First-principles data

Crystal & Space group & System & Theory & Remark & Result & experimental value \\
\hline
In4AlPAs4 & Cm & -2% biaxial strain in the (010) plane & DFT-PBEsol & - & average volume per atom 25.8 Å3/atom & - \\
diamond (C) & - & - & Tersoff (force field) & - & average volume per atom 5.7 Å3/atom & volume = 5.67 Å³/atom (313 K, diffraction) \\
TiBaO3 & Amm2, orthorhombic & - & DFT-PBEsol & - & cell length a 3.956 Å; unit-cell edge length b 5.674 Å; unit-cell edge length c 5.696 Å; density 6.057 g/cm³; mean nearest-neighbour distance 2.068 Å; minimum Ti–neighbor distance d_min 1.865 Å & a = 3.99, b = 5.669, c = 5.682 Å (diffraction, on the paper's own axes); TiBaO3 (P4mm): density = 6.02 g/cm³ (300 K) \\
AgCsF3 & I4/mcm, tetragonal & biaxial ε∥ = +2.4%, (001) plane & DFT (r2SCAN) & - & cell length a 6.486 Å; unit-cell edge length c 8.572 Å; density 5.485 g/cm³; mean nearest-neighbour distance 2.311 Å; shortest Cs–neighbor distance in the first coordination shell 3.145 Å; longest Cs bond length in the first coordination shell 3.243 Å & unstrained AgCsF3 (tetragonal distorted perovskite, I4/mcm): a = 6.489, c = 8.52 Å \\
HfZrSr2O6 & Fm-3m, cubic & - & DFT-PBEsol & - & effective mass of electrons 0.48 m₀ & - \\
SiGe & R-3m & - & optB88-vdW & - & elastic stiffness coefficient c33 159.8 GPa; elastic stiffness coefficient c44 49.88 GPa & - \\
Ti5C2N3 & I4/mmm, tetragonal & - & DFT-PBEsol & - & average volume per atom 9.5 Å3/atom & - \\
GaInAsSb & R3m, rhombohedral & uniaxial strain ε = -0.75% along [11-20] & PET-MAD-S 1.6 (machine-learned potential) & - & E_strain 0.349 meV/atom; σ_uniaxial (tensile > 0) -0.542 GPa & - \\
NbSi4C3Ge2 & P3m1 & at 12 GPa & SevenNet-l3i5 (machine-learned potential) & - & average volume per atom 12.9 Å3/atom & - \\
Sn2InAu & P-3m1, trigonal & - & vdW-DF-cx & - & heat of formation -0.04 eV per atom & - \\
2H-GaAs & - & - & DFT-PBE & - & computed energy gap 0.16 eV & GaAs (F-43m): band gap = 1.43 eV (bulk) \\
Cr2OSeI2 & Pmm2, orthorhombic & - & DFT-PBEsol & doubtful: it includes the strain energy of another functional's geometry & heat of formation -0.70 eV per atom & - \\
Ni2RuTiSi8 & Cmmm, orthorhombic & - & revPBE & - & electronic density of states near the Fermi level (within about 0.4 eV) 0.323 states/eV per atom & - \\
zinc-blende AlP & F-43m & -2.4% biaxial strain in the (110) plane & DFT-PBE & - & density 2.375 g/cm³; mean nearest-neighbour distance 2.350 Å; shortest Al–neighbor distance in the first coordination shell 2.350 Å; longest Al bond length in the first coordination shell 2.374 Å; out-of-plane strain ε⊥ for the (110) orientation 1.632 % & unstrained AlP (zincblende, F-43m): density = 2.38 g/cm³ \\
Sn3Se2Te & P-3m1, trigonal & biaxial ε∥ = -1.5%, (0001) plane & SevenNet-0 (machine-learned potential) & without LO-TO splitting & highest-frequency Γ mode without LO–TO splitting 162 cm⁻¹ & - \\
VTiO4 & I-4m2, tetragonal & pressure: 4 GPa & DFT-PBEsol & - & electronic density of states near the Fermi level (within about 0.2 eV) 0.489 states/eV per atom; near-EF spin polarization 86.18 %; largest local magnetic moment (spin contribution) 0.673 Bohr magnetons & - \\